First-principles data

r2SCAN meta-GGA predicts that L12 LaPd3 has a mean Fermi velocity of 7.873 10⁵ m/s.
PBE+D3(BJ) gives a neutral missing Mo atom in W3MoS7Se (space group P3m1) (relative to the pure elements, supercell of 48 atoms) a formation energy of 6.8 eV.
DFT-LDA predicts that a S atom occupying a N lattice site (site 1 of 4) in GaAl3N4 (space group P3m1) (substitution level 1/16) has a lattice constant a of 3.146 Å, a lattice constant c of 10.19 Å, a mean distance from the doped site to its 4 nearest neighbours of 2.243 Å and a change in volume per atom of 4.351 %.
DFT (PBE) gives ZrHf2TiO8 (space group C222) an energy of mixing from ZrTi3O8 and ZrHf3O8 in the C222 structure of 10.56 meV/atom.
PW91 predicts that the (11-20) facet of AgBiS2 (space group R-3m) (film thickness 4.0 Å) has an ionization potential of 4.9 eV.
DFT (PBEsol) predicts that YTlBr4 (space group Cmmm) has a lattice constant a of 10.20 Å, a lattice constant b of 10.46 Å, a lattice constant c of 4.226 Å, a density of 4.512 g/cm³, a mean distance to the nearest neighbour of 2.832 Å and a shortest distance between two atoms of 2.719 Å.
HSE06@PBE gives Mg4Ge2SnSiN8 (space group P1) a calculated band gap of 3.7 eV.
PET-OMat-S (machine-learned potential) predicts that Ge5STe4 (space group Cm) has a formation energy of -0.1 eV per atom.
rSCAN predicts that an atomically thin sheet of 3R-WS2 (3-layer stack) (remark: doubtful) has an ionization potential of 5.3 eV. Experiment gives WS2 (R3m) an ionisation energy of 5.74 eV (film, 1 layer).
MACE-MPA-0 (machine-learned potential) predicts that In2Al8P5As5 (space group Cm) has a bulk modulus of 82 GPa.
AM05 gives the (010) surface of HfTiGe2 (space group Amm2) (5.7 Å film) a work function of 3.8 eV.
r2SCAN meta-GGA gives the (11-20) surface of rhombohedral Bi (space group R-3m) (6.9 Å film) an electron affinity of 4.3 eV.